Q: What does revTPSS give for SrAuSi3 (I4mm)?
A: The longitudinal speed of sound is 4.86 km/s, the transverse speed of sound is 2.67 km/s and the Debye temperature is 331 K.
Experimentally, SrAuSi3 (I4mm) has a Debye temperature of 410 K (BaNiSn3 type, polycrystal, calorimetric, specific heat).

Task: estimate the r2SCAN+D4 result for cubic GaV₄Se₈.
Answer: lattice constant a 10.155 Å
In the lab, GaV4Se8 (F-43m) shows a = 10.135 Å (diffraction).